HSE06@PBE predicts that SnGeSi2O8 in #143 (4 GPa) has a calculated direct band gap of 5.015 eV.
HSE06 predicts that AlB3N4 in Imm2 (at 8 GPa) has a calculated direct band gap of 4.488 eV.
PBE+D3 gives ordered In0.5Al0.5Sb in #160 (strained +6.75% in shear between [11-20] and [0001]) a calculated direct band gap of 0.196 eV.
HSEsol predicts that pyrite-type CdSe2 has a calculated direct band gap of 1.627 eV.
PBE0@PBE gives CsAlSeTe in #69 (under uniaxial strain of +3% in the [010] direction, other dimensions fixed) a calculated direct band gap of 3.743 eV.
r2SCAN+D3(BJ) predicts that In2S2Se in Cc has a calculated direct band gap of 0.805 eV.
LDA predicts that MnPSe3 in #148 (strained +1.5% in shear between [11-20] and [1-100]) has a calculated direct band gap of 0.939 eV. Experimentally, unstrained MnPSe3 (R-3) has a band gap of 2.5 eV.
PBE gives Cd3ZnS4 in P3m1 (+1.2% biaxial strain in the (0001) plane) a calculated direct band gap of 1.391 eV.
GW (G₀W₀@PBEsol) predicts that zinc-blende SnC in #216 has a calculated direct band gap of 1.281 eV.
HSE06 predicts that ScCu2InO4 in #164 has a calculated direct band gap of 3.092 eV.
MS2 predicts that a sheet of ScInSe2Te has a calculated direct band gap of 1.282 eV.
PBE predicts that LiLu4AlS8 in #216 has a calculated direct band gap of 1.274 eV.